Computed values

When monoclinic YMn₂O₅(OH) (space group Cm) is calculated with a Pourbaix diagram (r²SCAN+rVV10, with tabulated energies of ions and oxides), the maximum fraction of atoms other than O and H dissolved or released as gas at pH 14 between 0.6 and 1.5 V is 67 %, the volume of oxygen-bearing solid products relative to the original volume at the maximum Pourbaix decomposition energy (pH 14, 0.6 to 1.5 V) is 0.6 and the largest thermodynamic driving force for aqueous decomposition at pH 14 over the 0.6 to 1.5 V potential window is 0.11 eV/atom. When tetragonal CuCo₂O₄ (space group I4₁/amd) is calculated with a Pourbaix diagram (r²SCAN+U, with tabulated energies of ions and oxides), the maximum fraction of atoms other than O and H dissolved or released as gas at pH 14 between 0.6 and 1.5 V is 33 %, the volume of oxygen-bearing solid products relative to the original volume at the maximum Pourbaix decomposition energy (pH 14, 0.6 to 1.5 V) is 0.6 and the largest thermodynamic driving force for aqueous decomposition at pH 14 over the 0.6 to 1.5 V potential window is 0.08 eV/atom. When 2H-BaMnO₃ (space group P6₃/mmc) is calculated with a Pourbaix diagram (r²SCAN+rVV10, with tabulated energies of ions and oxides), the maximum fraction of atoms other than O and H dissolved or released as gas at pH 14 between 0.6 and 1.5 V is 100 %, the volume of oxygen-bearing solid products relative to the original volume at the maximum Pourbaix decomposition energy (pH 14, 0.6 to 1.5 V) is 0.0 and the largest thermodynamic driving force for aqueous decomposition at pH 14 over the 0.6 to 1.5 V potential window is 0.13 eV/atom.